DFT results

Crystal & Space group & System & lab value & Functional & Net magnetic moment [μB/atom] \\
\hline
CaCrFeO4 & Pmmn & - & - & PBE+U & 0.00 \\
PbNi2O3 & Cmmm & on the lattice of PbPd2O3 & - & PBEsol & 0.31 \\
V2Sb3O8 & C2/c & - & - & PBE+U & 0.23 \\
RhCo & P3m1 & -2.4% biaxial strain parallel to (0001) & - & rSCAN & 1.09 \\
ZrNbTi2O8 & C222 & +2.4% biaxial strain parallel to (010) & - & PBE & 0.03 \\
Ni3Fe & R-3m & under uniaxial strain of -1.2% in the [0001] direction & unstrained Ni3Fe (Pm-3m): saturation moment per atom 1.183 μB (magnetic induction) & PBE & 1.07 \\
CoPtNi & P3m1 & - & - & PBEsol & 0.90 \\
TiCoNiAl & P4mm & - & - & PBEsol & 0.18 \\